Crystal & Symmetry & Case & experiment & Method & Remark & Result \\
\hline
Cd$_{2}$ZnSeTe$_{2}$ & P3m1, trigonal & +1.5% biaxial strain in the (0001) plane & - & GW (G0W0 from PBE) & - & calculated bandgap 1.04 eV \\
hexagonal diamond Si & - & -0.5% uniaxial strain along [1-100] & unstrained Si (Si(IV), hexagonal hP4, P63/mmc): a = 3.8, c = 6.28 Å (293 K, metastable phase); unstrained Si (diamond, Fd-3m): density 2.329 g/cm³ (300 K) & DFT (PBEsol) & - & lattice parameter along the a axis 3.813 Å; unit-cell edge length c 6.331 Å; density 2.333 g/cm3; mean nearest-neighbour distance 2.343 Å; shortest Si–neighbor distance in the first coordination shell 2.343 Å; maximum distance from Si to its first-shell neighbors 2.365 Å \\
YInN$_{2}$ & P4/mmm, tetragonal & - & - & PET-MAD-S 1.6 (machine-learned potential) & - & lowest optical-branch frequency at the BZ center (negative for an imaginary mode) 121.3 1/cm \\
W$_{3}$MoSe$_{4}$Te$_{4}$ & Pm, monoclinic & +1.2% uniaxial strain along [100] & - & rev-vdW-DF2 & - & lattice parameter along the a axis 5.972 Å; unit-cell edge length b 3.412 Å; unit-cell edge length c 13.76 Å; density 8.729 g/cm3; mean nearest-neighbour distance 2.611 Å; shortest Se–neighbor distance in the first coordination shell 2.549 Å \\
Ni$_{6}$SiS$_{2}$ & I4mm, tetragonal & - & - & PET-OMat-S (machine-learned potential) & - & isotropic shear modulus μ (Hill approximation) 61.24 GPa; polycrystalline Young's modulus (Hill) 161.7 GPa; elastic stiffness c11 209.1 GPa; elastic stiffness c12 119.8 GPa; elastic stiffness c13 113.2 GPa; elastic stiffness c33 235.9 GPa \\
NaNbO$_{3}$ & R3m, rhombohedral & - & - & DFT (PBE) & - & lowest optical-branch frequency at the BZ center (negative for an imaginary mode) 90.30 1/cm; average ε$_{∞}$ 5.127; zero-frequency electronic refractive index (directional average) 2.264; double refraction (n$_{e}$ − n$_{o}$) -0.107 \\
half-Heusler MnNiSb & F-43m & - & volume 17.16 Å³/atom (diffraction) & DFT (PBE) & - & volume per atom 17.2 Å^3/atom \\
rocksalt NiO & - & +1% biaxial strain in the (001) plane & unstrained NiO (Fm-3m): volume 9.12 Å³/atom (diffraction) & rigid-ion Morse (force field) & not the ground state & volume per atom 9.3 Å^3/atom \\
LaYAl$_{2}$O$_{6}$ & P4/mmm, tetragonal & - & - & DFT (PBE) & - & harmonic mean of the directional hole effective masses 0.823 mₑ \\
Si$_{7}$C$_{3}$ & R3m, rhombohedral & +0.75% biaxial strain in the (0001) plane & - & DFT (PBE) & - & N(E) within ~0.2 eV of E$_{F}$ 0.197 states/eV per atom; ⟨σ$_{∥}$⟩ (tension positive) 1.428 GPa \\
ordered WSe$_{1.5}$Te$_{0.5}$ & P3m1, trigonal & -3% uniaxial strain along [11-20] & - & optB88-vdW & doubtful & electron effective mass 0.53 mₑ \\
Cd2AsBr & P3m1 & +1% (0001) biaxial strain & - & DFT (PBE) & - & lowest optical-branch frequency at the BZ center (negative for an imaginary mode) 27.51 1/cm \\